Calculated properties

WMnCa2O6 [P2_1/c] by r²SCAN+rVV10 (remark: not the ground state) -> maximum atom-resolved spin moment 4.283 Bohr magnetons [measured: ordered moment 4.91 μB (for Mn, 1.9 K, neutron powder diffraction)]
AlMoSr4O8 [Cmmm], Vac_O^0 (next to 1 Al), supercell of 28 atoms by DFT (PBEsol) (remark: doubtful: differences from other cells or methods may come from unequal k-meshes, smearings or other settings) -> maximum atom-resolved spin moment 0.957 Bohr magnetons
FeNiTe [P-3m1], sheet, 1 layer by r²SCAN+rVV10 (remark: doubtful: differences from other cells or methods may come from unequal k-meshes, smearings or other settings) -> maximum atom-resolved spin moment 2.949 Bohr magnetons
TaTiO4(001) [P2/c], 10.0 Å thick film by hybrid DFT (HSE06) -> maximum atom-resolved spin moment 0.782 Bohr magnetons
Sn2VS2Se4 [Cm], 2D sheet, layer count 1 by HSEsol -> maximum atom-resolved spin moment 1.343 Bohr magnetons
KAgRuF6 [P312], neutral He interstitial, 27-atom cell by DFT (r2SCAN) (remark: doubtful: the cells may differ in a second way, such as a distortion that only some of them made, so their differences needn't come from the stated change) -> maximum atom-resolved spin moment 1.321 Bohr magnetons
rocksalt neodymium phosphide(001), 8.7 Å thick film by PBEsol+D3 -> maximum atom-resolved spin moment 3.150 Bohr magnetons
CeRbSe2 [R-3m] by WC -> maximum atom-resolved spin moment 0.955 Bohr magnetons
RbScTl2I6 [R3], Pb substituting for Tl (site 1 of 2), 1 in 6 by DFT-LDA -> maximum atom-resolved spin moment 0.470 Bohr magnetons
H4MnS2Cl2 [C2/m] by rev-vdW-DF2 -> maximum atom-resolved spin moment 4.396 Bohr magnetons
Cu2NaH2Se2O10 [C2/m] by PBEsol+U -> maximum atom-resolved spin moment 0.420 Bohr magnetons
Sr2CoWO6 (strontium cobalt tungstate) [P2_1/c] by WC -> maximum atom-resolved spin moment 2.549 Bohr magnetons [measured: ordered moment 2.35 μB (powder, for Co, 4 K, neutron diffraction)]
Mn3Cd2O8(110) [C2/m], 10.0 Å thick film by HISS (remark: not the ground state) -> maximum atom-resolved spin moment 2.805 Bohr magnetons
BiInMg [F-43m], Mg_i^0, supercell of 24 atoms by DFT-LDA -> maximum atom-resolved spin moment 0.000 Bohr magnetons
NiCsC2N2Br [I4/mmm] by DFT-LDA -> maximum atom-resolved spin moment 1.404 Bohr magnetons
perovskite zinc metagermanate [Pnma], Bi_Ge, site fraction 1/8 by DFT (r2SCAN) -> maximum atom-resolved spin moment 0.146 Bohr magnetons